Mo3Cr3Ga2 (Pmm2) by DFT-r2SCAN -> volume 14 Å³ per atom
TaFe4Ga intermetallic (F-43m) by DFT-r2SCAN -> volume 13 Å³ per atom
CsMgCrCl6 (P312) by r²SCAN+U+rVV10 -> volume 30 Å³ per atom
C18H12N6NiS4 (P-1) by r²SCAN+rVV10 -> volume 12 Å³ per atom [experiment: volume = 12.44 Å³/atom (100 K, diffraction)]
Mg3Si2 (P4/mbm) by DFT-r2SCAN -> volume 19 Å³ per atom
lanthanum scandium bismuth antimonide (La2Sc2BiSb) (I4mm) by r²SCAN+rVV10 -> volume 29 Å³ per atom
barium manganese antimonide (BaMn4Sb12) (Im-3) by r²SCAN+rVV10 -> volume 26 Å³ per atom
CeCrSbO6 (P-31c) by r²SCAN+U -> volume 13 Å³ per atom
NaN3 (C2/m) by DFT-r2SCAN -> volume 14 Å³ per atom
ordered Hf0.125Zr0.875 (Immm) by DFT-r2SCAN -> volume 23 Å³ per atom
MnNi8Al2 intermetallic (C2/m) by DFT-r2SCAN -> volume 11 Å³ per atom
RbMgScF6 (Imma) by DFT-r2SCAN -> volume 16 Å³ per atom
cesium lead manganese bromide (CsPb2MnBr8) (P-1) by r²SCAN+U+rVV10 -> volume 33 Å³ per atom
C32H26CrN6S8 (P-1) by r²SCAN+rVV10 -> volume 12 Å³ per atom
yttrium manganese cobalt boride (YMnCoB2) (I-4m2) by DFT-r2SCAN -> volume 12 Å³ per atom
titanium indium antimonide (Ti6InSb) (Amm2) by DFT-r2SCAN -> volume 18 Å³ per atom
calcium beryllium fluoride (CaBeF4) (I41/amd) by DFT-r2SCAN -> volume 12 Å³ per atom
C14H14N8S4 (P21/c) by r²SCAN+rVV10 -> volume 11 Å³ per atom
BaSr2Po3 (P-3m1) by r²SCAN+rVV10 -> volume 41 Å³ per atom
Cs2BaCdCl6 (Fm-3m) by r²SCAN+rVV10 -> volume 34 Å³ per atom
VNiIr2 (P4/mmm) by DFT-r2SCAN -> volume 13 Å³ per atom
RaVSi2O7 (I4/mmm) by r²SCAN+U -> volume 13 Å³ per atom
yttrium indium carbide (Y9In3C2) (P-3m1) by DFT-r2SCAN -> volume 25 Å³ per atom
strontium nickel germanide (Sr2Ni12Ge7) (P-6) by DFT-r2SCAN -> volume 14 Å³ per atom